First-principles data

formula & space group & case & functional & computed band gap [eV] & lab value \\
\hline
YCoAl & Cmcm & - & DFT-PBE & 0.00 & - \\
Na2TlAg3S3 & P21/m & - & DFT-HSE06 & 1.97 & - \\
Si9C6N4 & Cm, #8 & - & DFT-PBE & 3.31 & - \\
TlAgHgTe2 & Cmc21 & - & an optimally tuned hybrid with spin-orbit coupling & 1.26 & - \\
CsGeICl2 & Cm, #8 & - & DFT-HSE06 & 2.38 & - \\
RbMnO4 & I41/a & - & DFT-r2SCAN & 2.19 & - \\
elpasolite-type Rb2NaAlF6 & - & - & evGW0 & 12.60 & - \\
Cu2ZnAl2Te5 & C2, #5 & - & DFT-r2SCAN & 1.56 & - \\
Rb2AgNbS4 & Fddd, #70 & - & DFT-HSE06 & 2.69 & - \\
CsLiWS4 & I-4, #82 & start: r²SCAN & GW (G0W0@r2SCAN) & 3.61 & - \\
LiOH·3H2O & P63, #173 & - & r2SCAN+D4 & 5.76 & - \\
Al(OH)2F·2H2O & Pnnm & - & r2SCAN+rVV10 & 6.18 & - \\
Rb2As3 & Fmmm & - & GW (G0W0@r2SCAN) & 1.54 & - \\
ordered Mg0.2Zn0.8Te & I-4, #82 & - & DD-r2SCANH with spin-orbit coupling & 2.57 & - \\
vacancy-ordered double perovskite Rb2SnBr6 & Fm-3m, #225 & - & DFT-HSE06 & 2.22 & - \\
RhGe3P3 & Cm, #8 & - & DFT-r2SCAN & 0.86 & - \\
KCaInSb2 & I-4m2 & - & r2SCAN+rVV10 & 0.27 & - \\
LiBO2 & Pna21, #33 & start: r²SCAN & GW (G0W0@r2SCAN) & 11.59 & LiBO2 (P21/c): optical gap = 7.56 eV (vacuum-UV transmission cutoff) \\
NaNiMnO4 & P21/m & - & r2SCAN+rVV10 & 0.53 & - \\
FrLiMgI4 & I222, #23 & - & DFT-HSE06 & 4.92 & - \\
CsCuCdS2 & I-4m2 & - & DFT-HSE06 & 2.32 & - \\
MnTlSb & P4/nmm & - & DFT-r2SCAN & 0.00 & - \\
CrVMoO6 & Pmn21, #31 & - & r2SCAN+U & 0.64 & - \\
Pb2Mg5Se7 & R-3m, #166 & - & DD-RSH-CAM with spin-orbit coupling & 1.53 & - \\
Li5Sr4Mn2N8 & C2, #5 & - & DFT-r2SCAN & 0.22 & - \\
K2MnO3 & Imma, #74 & - & r2SCAN+U & 2.66 & - \\
CsCuF4 & I4/mcm, #140 & - & DFT-HSE06 & 4.28 & - \\
tetragonal PbTiO3 & P4mm, #99 & - & r2SCANh & 2.90 & - \\
U3N5 & R-3m, #166 & - & DFT-r2SCAN & 0.00 & - \\
SrMgNiH4 & P213, #198 & - & DD-r2SCANH with spin-orbit coupling & 3.13 & - \\
Ba3CdNb2O9 & P-3m1, #164 & - & DD-r2SCANH with spin-orbit coupling & 5.25 & - \\
CsHgOF & P21/m, #11 & - & DFT-HSE06 & 3.99 & - \\